Ga$_2$Al$_2$P$_3$Bi (space group No. 156) by HSE → electronic density of states near the Fermi level (within about 0.2 eV) 0.077 states/eV per atom, Hill shear modulus 38.19 GPa, Young's modulus (Voigt–Reuss–Hill average) 97.56 GPa, elastic stiffness c11 126.1 GPa, elastic stiffness c12 53.00 GPa, elastic stiffness c13 36.07 GPa
inverse Heusler Ti$_2$CoSi by WC → electronic density of states near the Fermi level (within about 0.2 eV) 0.360 states/eV per atom, mean carrier speed at the Fermi energy 1.319 10⁵ m/s, near-E$_F$ spin polarization 25.56 %, max. atomic spin moment m$_s$ 1.306 Bohr magnetons
LiScSTe (space group No. 156), using the LiLuSTe cell parameters by LDA+SOC → calculated E$_g$ (direct) 1.028 eV
Nb$_2$W$_2$CN$_3$ (space group No. 25), using the V$_2$W$_2$CN$_3$ cell parameters by r²SCAN → mean nearest-neighbour distance 2.115 Å, average distance from the Nb site to its 6 nearest neighbors 2.157 Å
KNaLiAlH$_6$ (space group No. 216) by r2SCAN+D3(BJ)-ATM → mean electronic dielectric constant ε$_∞$ 3.324, orientationally averaged refractive index in the long-wavelength limit 1.823, signed birefringence (n$_ε$ − n$_ω$) 0.000
Zn2ZrO4 (space group Pbam) by PET-MAD-S 1.6 (machine-learned potential) → average volume per atom 11.8 Å^3/atom
La$_2$RhC (space group No. 71) by r²SCAN → average volume per atom 26.8 Å^3/atom
MgZnSe$_2$ (space group No. 31) by WC → ΔE$_f$ -0.89 eV per atom
Ti$_2$TaGe$_3$ (space group No. 47) by HSE12s → average volume per atom 15.9 Å^3/atom
RbCs$_2$TeF (space group No. 123) by r²SCAN → ΔE$_f$ -1.92 eV per atom
1T-VSe$_2$, uniaxial ε_[0001] = +2%, ε$_⊥$ = 0 by MGGAC → net magnetization 0.36 μ_B/atom
monoclinic Ag$_2$CO$_3$, (010) biaxial strain, ε = +1.5% by GGA-PBEsol → average volume per atom 12.6 Å^3/atom [lab value: unstrained Ag2CO3 (P21/m): volume 12.57 Å³/atom (diffraction)]
CsKAuP (space group P21/m) by PET-OMat-S (machine-learned potential) → bulk elastic modulus 15 GPa
In$_2$Ga$_2$BAs$_5$ (space group No. 119), uniaxially strained by +1.5% along [110] by GAM → strain energy 1.027 meV/atom, σ (uniaxial, tension positive) 0.995 GPa
K$_2$CdSnS$_4$ (space group No. 82) by r²SCAN (remark: without LO-TO splitting) → top zone-centre optical mode 353 cm-1
Ba$_2$Ag (space group No. 139) by MACE-MPA-0 (machine-learned potential) → ΔE$_f$ -0.17 eV per atom
LiScPb$_2$O$_6$ (space group No. 146), uniaxially strained by +0.8% along [11-20] by r²SCAN → mean lateral strain ε$_{lat}$ -0.239 %
MnInSn (space group I4mm) by MACE-MPA-0 (machine-learned potential) → average volume per atom 21.8 Å^3/atom
Ti$_5$W (space group No. 123) by r2SCAN+SOC → ΔE$_f$ 0.10 eV per atom
PdAuAgIn (space group No. 47) by r²SCAN → average volume per atom 17.4 Å^3/atom
MgLa2SnO6 (space group R-3), +0.8% uniaxial strain along [0001] by HISS → average volume per atom 12.7 Å^3/atom
Li$_4$AuI$_2$Cl (space group No. 10) by PBEsol+D3 → average volume per atom 20.6 Å^3/atom
Mg$_2$SnGeN$_4$ (space group No. 31), uniaxially strained by -1.5% along [100] by PET-OMat-S+D3(BJ) (machine-learned potential) → strain energy 2.104 meV/atom, σ (uniaxial, tension positive) -3.549 GPa
TaIr2Cu (space group I4/mmm) by optB88-vdW → calculated band gap 0.00 eV
MgGe$_4$Se$_5$ (space group No. 12) by SevenNet-l3i5 (machine-learned potential) → bulk elastic modulus 55 GPa
beta-GaSe (space group No. 194), uniaxially strained by +0.75% along [1-100] by HSE06+D3 (remark: without LO-TO splitting) → top zone-centre optical mode 309 cm-1 [lab value: unstrained GaSe (hexagonal layered (beta), P63/mmc): highest zone-centre phonon 306.4 cm⁻¹ (single crystal, Raman scattering)]
Na$_2$SrSnI$_6$ (space group No. 146) by PET-OMat-S (machine-learned potential) → ΔE$_f$ -1.29 eV per atom
CdZn3Se3Te (space group Pmm2) by HISS+SOC → polycrystalline transverse sound velocity 2.179 km s⁻¹, Θ$_D$ (elastic) 246.5 K
FrNaCuPo$_2$ (space group No. 119) by HSE → lowest optical phonon frequency at Γ (imaginary shown as negative) -27.53 cm-1
Sn6S5Se (space group P-3m1) by LDA → bulk elastic modulus 64 GPa
Al2SbBi (space group I-42d) by r²SCAN (remark: without LO-TO splitting) → top zone-centre optical mode 332 cm-1
Co$_2$NiFe$_3$ (space group No. 12) by WC → calculated band gap 0.00 eV